First-principles data

| formula | space group | system | functional | remark | result | experiment |
|---|---|---|---|---|---|---|
| Na2LiGaF6 | #225 | - | r²SCAN | - | formation energy -3.0 eV atom⁻¹ | - |
| MgCdZn4Se2Te4 | #21 | applied [100]–[010] shear of +1.2% | r²SCAN | - | static dielectric constant 10 | - |
| HfSn3Se8 | #164 | - | r²SCAN+D3(BJ) | - | crystal density 6.163 g/cm^3; avg. NN distance rNN 2.693 Å; a 7.629 Å; length of lattice vector c 6.234 Å; avg. distance from Sn to its 6 NNs 2.713 Å; avg. distance from Hf to its 6 NNs 2.691 Å | - |
| MgPt6Si | #123 | - | HSE06 | without LO-TO splitting | highest-frequency Γ mode without LO–TO splitting 299 cm-1 | - |
| AgAlSeTe | #24 | - | r²SCAN | without LO-TO splitting | highest-frequency Γ mode without LO–TO splitting 349 cm-1 | - |
| fcc gold | - | (111) in-plane biaxial strain of +3% | N12 | - | N(E) within ~0.2 eV of EF 0.281 states/eV per atom; average vF 13.72 10⁵ m/s; ħω_p (directional average) 8.885 eV; ab-plane unscreened plasma frequency 8.822 eV; intraband plasma energy for polarisation parallel to the c axis 9.011 eV; mean ρ0 × λ over crystal directions 8.643 10⁻¹⁶ Ω m² | unstrained Au (Fm-3m): plasma energy = 8.6 eV (Drude fit to optical data), plasma energy = 8.7 eV, plasma energy = 9.03 eV (Drude fit by eye to infrared optical constants) |
| NiPtCu8 | #83 | (001) in-plane biaxial strain of -0.8% | r²SCAN | - | mean atomic volume 12 Å^3/atom | - |
| ordered GaAs0.5Sb0.5 | #115 | (001) in-plane biaxial strain of +0.75% | r²SCAN | - | lattice strain Δd/d0 of the (001) planes -0.658 % | - |
| Li2MgGeSeS3 | #1 | - | PBEsol | - | B0 39 GPa | - |
| Zr3S5Te | #156 | - | rVV10 | - | mean atomic volume 24 Å^3/atom | - |
| In3Al4P4As3 | #160 | - | B3LYP | - | theoretical Eg^dir 2.033 eV | - |
| CaCdCu4O6 | #25 | - | r²SCAN | - | mean atomic volume 12 Å^3/atom | - |
| Zr2N | #136 | - | LDA | doubtful: it includes the strain energy of another functional's geometry | formation energy -1.6 eV atom⁻¹ | - |
| Co3Pt | #221 | - | PBEsol | - | N(E) within ~0.4 eV of EF 1.162 states/eV per atom; spin polarisation in the vicinity of the Fermi level -55.57 %; maximum local spin moment 1.740 μ_B | - |
| GaAl4P2As3 | I-4m2 | +0.75% uniaxial strain along [110] | GFN1-xTB (tight binding) | - | mean atomic volume 22 Å^3/atom | - |
| Nb4MoAl | P4/mmm | - | OFR2 | - | mean atomic volume 17 Å^3/atom | - |